DFT results

compound; space group; case; theory; remark; result; experimental value
TlNi3S3; #176; (21-30) facet, no spin; r2SCAN; perhaps lowered by a distortion; γ_surf 0.18 J/m2; -
Ba3Nb16O23; #65; fluorine at an interstitial site; r2SCAN; -; "binding energy of a single interstitial F atom 1.87 eV; partial atomic volume of a single added F atom 11.1 Å3; change in total magnetic moment of the cell on adding one F atom 0.00 μB"; -
TaRhAl; #62; -; r2SCAN; -; net magnetic moment μ 0.00 Bohr magnetons per atom; -
L12 LiAl3; -; -; r2SCAN; -; cell volume per atom 16.0 Å³/atom; -
PbY4Ti3O14; #166; -; r2SCAN; -; "theoretical density 5.75 g/cc; E_compound − E_competing phases 13 meV/atom; cohesive energy of the solid 6.63 eV atom⁻¹"; -
Mg2InSbN4; #31; -; r2SCAN+rVV10; -; "rigidity modulus 64 GPa; E 165 GPa"; -
cubic antiperovskite Ca3SbN; -; -; r2SCAN; -; "theoretical density 3.74 g/cc; E_compound − E_competing phases -130 meV/atom; cohesive energy of the solid 4.02 eV atom⁻¹"; -
PrMg2Ni9; #166; (11-26) facet; r2SCAN; -; γ_surf 1.80 J/m2; -
Ti2WGa; #123; (001) facet; r2SCAN; on the Ti side of (001), with the saddle 0.64 eV below the gas; dissociative adsorption barrier of gas-phase H2O (r2SCAN) 0.00 eV; -
Rb2Bi4Se7; #11; -; r2SCAN+rVV10; -; "rigidity modulus 18 GPa; E 46 GPa"; -
LaBiOS2; P4/nmm; -; the study of doping limits (r2SCAN+rVV10, against HSE06's band edges); -; "E_CBM − E_pin for n-type doping -0.45 eV; p-type doping limit relative to the valence band maximum 0.69 eV"; -
C40 TaGe2; -; no spin; r2SCAN; -; cell volume per atom 16.0 Å³/atom; TaGe2 (P6222): volume 15.79 Å³/atom (diffraction)
Ag4Ga3Cr(SO4)8; #12; -; r2SCANh; -; "theoretical density 4.10 g/cc; E_compound − E_competing phases 0 meV/atom"; -
ThNi; #62; -; r2SCAN; -; formation energy per atom -0.39 eV atom⁻¹; -
Pt2S3; #166; -; r2SCAN+rVV10; -; cell volume per atom 18.0 Å³/atom; -
Hf3ZrC2; #166; (0001) facet, slab: large; RPBE; -; ΔE_H (RPBE) -1.24 eV; -
Ca2Hf7O16; R-3; pH: 7; a Pourbaix diagram (r2SCAN, with tabulated energies of ions and oxides); -; "energy above the Pourbaix hull at pH = 7 and E = 1.23 V 0.09 eV atom⁻¹; mole fraction of constituent elements other than O and H leached or evolved as gas at 1.23 V, pH 7 22 %; volume ratio of oxygen-containing solid products to the parent phase at pH 7 and 1.23 V 0.8"; -
Sr-åkermanite (Sr2MgSi2O7); P-421m; (101) surface; r2SCAN; -; ionisation energy 5.44 eV; -
Zr2GeAsTe2; #115; -; optB86b-vdW; -; formation energy per atom -0.87 eV atom⁻¹; -
Ho2MgGe2; #127; (100) facet; r2SCAN; on (100), nearest to Mg, at a higher saddle than the lowest, with the bond at 1.38 Å; r2SCAN transition-state energy for CO2 dissociation -2.18 eV; -
alpha-Al2O3; -; calcium at an interstitial site; r2SCAN; with the framework broken; binding energy of a single interstitial Ca atom -10.53 eV; -
YInS3; #62; -; r2SCAN; -; "theoretical density 4.51 g/cc; E_compound − E_competing phases 54 meV/atom; cohesive energy of the solid 4.60 eV atom⁻¹"; -
Ag2InGaO4; #164; -; r2SCAN; -; cell volume per atom 13.3 Å³/atom; -
ZnMn3O7; #148; neutral oxygen-site vacancy, O-rich; r2SCAN; -; E_f 3.23 eV; -